{"formula": "MgSiO3 (magnesium metasilicate)", "sg": "No. 221", "xc": "HSE06", "theoretical direct band gap [eV]": 5.855, "experimental value": "MgSiO3 (enstatite, Pbca): band gap 8.8 eV (300 K, normal-incidence specular reflectance)"}
{"formula": "MgLiVO4", "sg": "No. 63", "case": "at 2.5 GPa", "xc": "HSE06", "remark": "without LO-TO splitting", "highest phonon wavenumber at q = 0 (without LO–TO splitting) [cm⁻¹]": 954}
{"formula": "Mg2TaO3", "sg": "P-3m1", "xc": "r2SCAN", "polycrystalline shear wave velocity [km/s]": 3.958, "θ_D from the mean sound velocity [K]": 613.5}
{"formula": "HfNi5", "sg": "No. 65", "case": "-1.5% biaxial strain in the (100) plane", "xc": "PBEsol", "wavenumber of the lowest-lying optical phonon at the Brillouin zone centre (negative if imaginary) [cm⁻¹]": 124.3}
{"formula": "Sn4Si3C", "sg": "No. 156", "xc": "PET-OMAD-S (machine-learned potential)", "G_VRH [GPa]": 31.39, "Young's modulus (Voigt–Reuss–Hill average) [GPa]": 81.43, "single-crystal elastic constant C11 [GPa]": 108.7, "single-crystal elastic constant C12 [GPa]": 44.67, "single-crystal elastic constant C13 [GPa]": 38.87, "single-crystal elastic constant C33 [GPa]": 142.3}
{"formula": "Sr2CuZnN", "sg": "No. 123", "xc": "r2SCAN", "D(E) averaged from about 0.2 eV below to about 0.2 eV above E_F [states/eV per atom]": 0.699, "isotropically averaged Drude plasma energy [eV]": 4.277, "in-plane Drude plasma frequency [eV]": 3.590, "bare c-axis plasma frequency ω_p,c [eV]": 5.395, "orientation-averaged ρλ product [10⁻¹⁶ Ω m²]": 13.36, "basal-plane ρλ [10⁻¹⁶ Ω m²]": 20.11}
{"formula": "ordered LaAl0.25Ga0.75", "sg": "No. 8", "xc": "HSE06", "D(E) averaged from about 0.2 eV below to about 0.2 eV above E_F [states/eV per atom]": 0.612}
{"formula": "KAlSbH", "sg": "No. 160", "case": "+2% biaxial strain in the (0001) plane, other dimensions held", "xc": "HSE06", "theoretical direct band gap [eV]": 2.387}
{"formula": "LiAgB2S4", "sg": "No. 82", "xc": "PBEsol", "electron effective mass [m₀]": 0.46}
{"formula": "AlP", "sg": "P42/mnm", "xc": "SG4", "wavenumber of the lowest-lying optical phonon at the Brillouin zone centre (negative if imaginary) [cm⁻¹]": 29.41, "direction-averaged optical dielectric constant": 8.159, "directionally averaged long-wavelength refractive index": 2.856, "birefringence (n_e − n_o)": -0.044, "experimental value": "AlP (F-43m): electronic permittivity 7.54, refractive index 3.027 (at 506 nm, at the band gap energy)"}
{"formula": "CsLi2BiBr6", "sg": "No. 148", "case": "+1% biaxial strain in the (10-10) plane, other dimensions held", "xc": "PBEsol", "theoretical E_gap [eV]": 3.28}
{"formula": "TiAl3 (titanium trialuminide)", "sg": "No. 47", "case": "on the lattice of NiAl3", "xc": "SG4", "theoretical E_gap [eV]": 0.00, "experimental value": "unstrained TiAl3 (phase not stated): band gap 0 eV (metallic, no gap)"}
{"formula": "PbFBr", "sg": "No. 129", "xc": "vdW-DF3-opt1", "volume [Å^3/atom]": 21.8, "experimental value": "volume 22.10 Å³/atom (diffraction)"}
{"formula": "NaCeS2", "sg": "No. 166", "xc": "r2SCAN", "wavenumber of the lowest-lying optical phonon at the Brillouin zone centre (negative if imaginary) [cm⁻¹]": 113.9}
{"formula": "Pd2PtCu", "sg": "No. 123", "xc": "EAM (force field)", "G_VRH [GPa]": 57.86, "Young's modulus (Voigt–Reuss–Hill average) [GPa]": 156.7, "single-crystal elastic constant C11 [GPa]": 280.9, "single-crystal elastic constant C12 [GPa]": 119.1, "single-crystal elastic constant C13 [GPa]": 155.1, "single-crystal elastic constant C33 [GPa]": 202.9}
{"formula": "BaSr2Mg6N6", "sg": "No. 162", "xc": "HSE06", "remark": "doubtful: it includes the strain energy of another functional's geometry", "excess enthalpy over a mechanical mixture of P-3m1 SrMg2N2 and P-3m1 BaMg2N2 [meV/atom]": 10.33}
{"formula": "BaGeP2S8", "sg": "No. 12", "xc": "HSE06", "wavenumber of the lowest-lying optical phonon at the Brillouin zone centre (negative if imaginary) [cm⁻¹]": -49.59}
{"formula": "Mg2ZnC3N6", "sg": "No. 12", "xc": "LDA", "direction-averaged optical dielectric constant": 3.841, "directionally averaged long-wavelength refractive index": 1.960}
{"formula": "ordered CrGeS0.5Te1.5", "sg": "No. 160", "xc": "r2SCAN", "D(E) averaged from about 0.2 eV below to about 0.2 eV above E_F [states/eV per atom]": 0.279, "spin polarization ratio near the Fermi energy [%]": 98.49, "max. atomic spin moment m_s [μB]": 3.955}
{"formula": "Nb2Ni", "sg": "No. 69", "xc": "HSE06", "D(E) averaged from about 0.2 eV below to about 0.2 eV above E_F [states/eV per atom]": 0.607, "average Fermi velocity [10⁵ m/s]": 5.586, "G_VRH [GPa]": 67.29, "Young's modulus (Voigt–Reuss–Hill average) [GPa]": 181.1, "polycrystalline Poisson's ratio ν (Hill average)": 0.345, "isotropic aggregate V_P [km/s]": 5.661}
{"formula": "ordered MgS0.25Te0.75", "sg": "No. 8", "xc": "PBEsol", "remark": "doubtful: two programs disagree under PBEsol", "volume [Å^3/atom]": 30.3}
{"formula": "Mg3BN3 (magnesium boron nitride)", "sg": "No. 123", "xc": "PET-OMAD-S (machine-learned potential)", "G_VRH [GPa]": 61.13, "Young's modulus (Voigt–Reuss–Hill average) [GPa]": 156.9, "single-crystal elastic constant C11 [GPa]": 261.4, "single-crystal elastic constant C12 [GPa]": 32.75, "single-crystal elastic constant C13 [GPa]": 59.04, "single-crystal elastic constant C33 [GPa]": 265.2}
{"formula": "ordered Cs1.5Rb0.5NaAs", "sg": "No. 156", "xc": "r2SCAN", "electron effective mass [m₀]": 0.17}
{"formula": "Sc2B2O4SeS", "sg": "No. 8", "xc": "LDA", "theoretical E_gap [eV]": 1.64}
{"formula": "ScRh3B2", "sg": "No. 191", "case": "+4.5% shear strain between [0001] and [1-100]", "xc": "HSE06", "remark": "without LO-TO splitting", "highest phonon wavenumber at q = 0 (without LO–TO splitting) [cm⁻¹]": 678}
{"formula": "W2RuNi", "sg": "I4/mmm", "xc": "PBEsol", "single-crystal elastic constant C13 [GPa]": 221.2, "single-crystal elastic constant C33 [GPa]": 483.6, "single-crystal elastic constant C44 [GPa]": 180.3, "isotropically averaged Drude plasma energy [eV]": 6.309, "in-plane Drude plasma frequency [eV]": 6.602, "bare c-axis plasma frequency ω_p,c [eV]": 5.677}
{"formula": "Mg3HgS4", "sg": "P-43m", "xc": "GLLB-SC", "directionally averaged hole effective mass (harmonic mean) [m₀]": 0.642}
{"formula": "Ag2CuTaTe4", "sg": "No. 111", "case": "at 6 GPa", "xc": "r2SCAN", "volume [Å^3/atom]": 26.1}
{"formula": "CdZn4S3Te2", "sg": "Imm2", "xc": "PBEsol", "electron effective mass [m₀]": 0.11}
{"formula": "W2Si", "sg": "No. 164", "xc": "BEEF-vdW", "basal-plane ρλ [10⁻¹⁶ Ω m²]": 7.089, "ρ × λ parallel to the c axis [10⁻¹⁶ Ω m²]": 5.376}
{"formula": "In2H2O2SeS", "sg": "Pm", "xc": "r2SCAN", "total (electronic + ionic) dielectric constant": 9.3}
{"formula": "ZrWMo2", "sg": "Fm-3m", "xc": "PBEsol", "remark": "without LO-TO splitting", "highest phonon wavenumber at q = 0 (without LO–TO splitting) [cm⁻¹]": 254}